Formula	Space group	System	expt.	Method	Remark	Result
Sc2Ni2Sn	P4/mbm	-	-	DFT (r2SCAN)	-	electronic density of states near the Fermi level (within about 0.2 eV) 0.608 states/eV per atom
LaYAl2O6	I-42m	-4.5% uniaxial strain along [001], other dimensions held	-	hybrid DFT (HSE06)	-	calculated VBM–CBM gap 5.46 eV
ZrTiN2I2	Pmm2	-	-	DFT (LDA)	doubtful: the gap is so narrow that the bands may be inverted	electron band mass 0.26 m0
hexagonal tungstia	P6/mmm	+3% shear strain between [11-20] and [1-100]	unstrained WO3 (P21/c): smallest direct gap 3.5 eV (direct optical gap, photoelectrochemical)	DFT-PBE	-	calculated minimum direct band gap 1.288 eV
B2 LaMg	Pm-3m	-	-	DFT (r2SCAN)	-	single-crystal elastic constant C44 37.61 GPa; ν_VRH 0.247; polycrystalline longitudinal elastic wave velocity vl 3.822 km/s; transverse elastic wave velocity in the polycrystal 2.215 km/s; θD from elastic constants 231.8 K
Pb4SSe3	P-6m2	-	-	DFT-PBEsol	-	lowest Γ-point phonon frequency excluding acoustic modes (imaginary reported as negative) 27.73 cm^-1
Sn2SSe	Pmn21	-1% uniaxial strain along [001]	-	rev-vdW-DF2	-	unit-cell parameter a 4.130 angstrom; cell length b 11.54 angstrom; lattice constant c 4.352 angstrom; crystallographic density Dx 5.578 g/cm³; average distance from each atom to its closest neighbor 2.709 angstrom; shortest bond length from S to its first coordination sphere 2.634 angstrom
Sn2Sb2Se5	Cm	-3% uniaxial strain along [100], other dimensions held	-	DFT (LDA)	-	calculated VBM–CBM gap 0.00 eV
hexagonal close-packed lutecium	-	at 6 GPa	-	vdW-DF2	doubtful	avg. Fermi velocity vF 2.988 10⁵ m/s
potassium hexachloroniobate(V) (KNbCl6)	I-4m2	-	-	PBE0	-	calculated VBM–CBM gap 3.89 eV
LaCuAl3	I4mm	-	-	DFT-PBE	-	E_f -0.49 eV per atom
LiPtInGa	F-43m	-	-	PET-OMAD-S (machine-learned potential)	-	cell volume per atom 15.8 Å³/atom
alpha-mercury diiodide	P42/nmc	-	Poisson's ratio 0.328 (tetragonal, 293 K, Hill average of single-crystal elastic constants, ultrasonic pulse)	rVV10	-	single-crystal elastic constant C13 14.96 GPa; single-crystal elastic constant C33 20.00 GPa; single-crystal elastic constant C44 6.35 GPa; ν_VRH 0.364
PtBi	Pm-3m	-	-	SCAN	doubtful	avg. Fermi velocity vF 10.15 10⁵ m/s
fluorite titanium(IV) oxide	Fm-3m	-	TiO2 (P42/mnm): volume 10.41 Å³/atom (diffraction)	LDA+U	-	cell volume per atom 9.2 Å³/atom
MoReS2Se2	-	isolated sheet, +1.5% biaxial strain in its plane	-	PBE+SOC	-	electronic density of states near the Fermi level (within about 0.2 eV) 0.524 states/eV per atom